| compound | space group | case | theory | remark | result | experimental value |
|---|---|---|---|---|---|---|
| trigonal ordered Sb0.5P1.5Al | P3m1 | - | PET-MAD-S 1.6 (machine-learned potential) | - | second-order elastic constant C11 108.7 GPa; second-order elastic constant C12 46.94 GPa; second-order elastic constant C13 25.62 GPa; second-order elastic constant C33 98.25 GPa; second-order elastic constant C44 -32.87 GPa | - |
| trigonal GdScO3 | P3m1 | - | PBEsol | - | cell volume per atom 12 Å3/atom | GdScO3 (Pnma): volume = 12.47 Å³/atom (diffraction) |
| orthorhombic ordered Sn0.2Si0.8C | Imm2 | under biaxial strain of -4.5% in the (001) plane | GFN1-xTB (tight binding) | - | theoretical E_gap 1.5 eV | - |
| tetragonal CuSn2ZnO4 | P4mm | at 2 GPa | LDA | - | cell volume per atom 13 Å3/atom | - |
| CrPSe4 | - | 2D sheet | PBE | - | ionization potential (IP) 5.3 eV | - |
| WMo3S8 | Pmm2 | +2% biaxial strain in the (010) plane, other dimensions held | PBE+D3(BJ) | - | mh* (harmonic average over directions) 0.632 m_0; strain energy 11.98 meV atom⁻¹; mean in-plane stress σ∥ (positive = tensile) 5.471 GPa | - |
| cubic Cs2TlLaCl6 | Fm-3m | - | PW91 | - | theoretical E_gap 3.9 eV | - |
| TiMoS4 | P-6m2 | +0.75% shear strain between [11-20] and [1-100] | GFN1-xTB (tight binding) | doubtful: the gap is so narrow that the bands may be crossed or inverted | theoretical Eg^dir 0.420 eV | - |
| CsCl-type CuZr | - | under biaxial strain of +1% in the (111) plane | PBE | doubtful: the average over energy may be far from the value at the Fermi level itself, and can even change the other way | near-Fermi-level density of states (DOS, window half-width ≈ 0.2 eV) 1.388 states/eV per atom | - |
| tetragonal AuAlS2 | P4/mmm | under biaxial strain of -1% in the (010) plane | LDA | - | near-Fermi-level density of states (DOS, window half-width ≈ 0.4 eV) 0.318 states/eV per atom | - |
| hexagonal ordered Mo0.5W0.5Te2 | P-6m2 | - | revTPSS | - | me* 0.44 m_0 | - |
| Nb4AsP3 | Cm | +3% biaxial strain in the (001) plane | PBE | doubtful | near-Fermi-level density of states (DOS, window half-width ≈ 0.2 eV) 0.160 states/eV per atom | - |
| rhombohedral LaGaO3 | R-3c | +1.5% uniaxial strain along [0001] | PET-OMat-S (machine-learned potential) | - | strain energy 2.009 meV atom⁻¹; uniaxial tensile stress (negative in compression) 3.461 GPa | - |
| RhAgCu2 | Pmm2 | - | PET-OMat-S (machine-learned potential) | - | B0 138 GPa | - |
| tetragonal Co2Ni | P4/nmm | - | PBEsol | - | near-Fermi-level density of states (DOS, window half-width ≈ 0.2 eV) 1.077 states/eV per atom; spin polarisation in the vicinity of the Fermi level -71.93 %; max. atomic spin moment ms 1.738 μ_B | - |
| CaF2 | Pnma | - | vdW-DF | - | cell volume per atom 13 Å3/atom | CaF2 (Fm-3m): volume = 13.59 Å³/atom (298 K, diffraction) |